LDA gives a TiCrP(10-10) slab [#189] (film 11.0 angstroms in thickness) (remark: doubtful) a calculated electronic band gap of 0.00 eV. GGA-PBEsol gives the (001) surface of RhSn [P213] (5.1 Å film) a calculated electronic band gap of 0.00 eV. As measured, bulk HgTe (F-43m) has a band gap of 0 eV (a semimetal, at an unstated temperature). GGA-PBE gives a HgTe(110) slab [#216] (film 9.2 angstroms in thickness) a calculated electronic band gap of 0.63 eV. GGA-PBEsol gives InC [#194] a calculated electronic band gap of 0.00 eV. HSE predicts that the (100) surface of RuSeTe [Pmn21] (9.8 Å film) (remark: doubtful: the step to a band edge, which was taken from another method's bands, may not hold here) has a calculated electronic band gap of 0.75 eV. Experimentally, HfB2 (P6/mmm) has a band gap of 0 eV (a metal, no gap). AM05 gives AlB2-type HfB₂ [#191] a calculated electronic band gap of 0.00 eV. LDA predicts that a CsCl-type LiHg(110) slab [#221] (film 4.6 angstroms in thickness) has a calculated electronic band gap of 0.00 eV. PBEsol+U gives SrEuTi2O6 [Fm-3m] a calculated electronic band gap of 0.16 eV. Experiment gives bulk InGaZnO4 (phase not stated) a band gap of 3.4 eV. HSE06+D3(BJ) gives an InGaZnO₄(11-20) slab [#160] (film 8.2 angstroms in thickness) a calculated electronic band gap of 3.04 eV. Experimentally, InSn (phase not stated) has a band gap of 0 eV (a metal, no gap). r²SCAN gives InSn [#119] a calculated electronic band gap of 0.00 eV. optB86b-vdW predicts that WMoTe4 [Pmn21] has a calculated electronic band gap of 0.00 eV. AM05 gives Cs₃SrPb₂Cl₉ [#164] a calculated electronic band gap of 3.35 eV. GGA-PBEsol predicts that a PdNi₄(001) slab [#12] (film 10.6 angstroms in thickness) has a calculated electronic band gap of 0.00 eV. HSE06@PBE gives an α-ZnCl₂(110) slab (film 5.8 angstroms in thickness) a calculated electronic band gap of 5.80 eV. GGA-PBE predicts that a Ta₂WN₃(10-10) slab [#189] (film 13.4 angstroms in thickness) has a calculated electronic band gap of 0.00 eV. GGA-PBEsol gives a Si₄CGe₃(010) slab [#8] (film 9.2 angstroms in thickness) a calculated electronic band gap of 0.00 eV. LDA predicts that HfNbMo₂Co₄Si₄ [#6] has a calculated electronic band gap of 0.00 eV. r²SCAN predicts that NbMoS₄ [#31] has a calculated electronic band gap of 0.00 eV. r2SCAN+rVV10 predicts that a nanosheet of Th₂SeS₅ [#6] (2L) has a calculated electronic band gap of 1.85 eV. HSE06@PBE gives CsRbS₃ [#36] a calculated electronic band gap of 2.45 eV. Experiment gives bulk YbS (Fm-3m) a band gap of 1.0 eV (approximate). HSEsol predicts that the (001) surface of rock-salt YbS [Fm-3m] (17.0 Å film) (remark: 4f levels left out) has a calculated electronic band gap of 2.72 eV. PBE+D3(BJ) gives a nanosheet of NbW₃S₈ [#8] (1 monolayer) a calculated electronic band gap of 0.00 eV. HSE gives 3R-MoS₂ a calculated electronic band gap of 1.29 eV. GGA-PBEsol gives GaAlN₂ [#156] a calculated electronic band gap of 2.73 eV.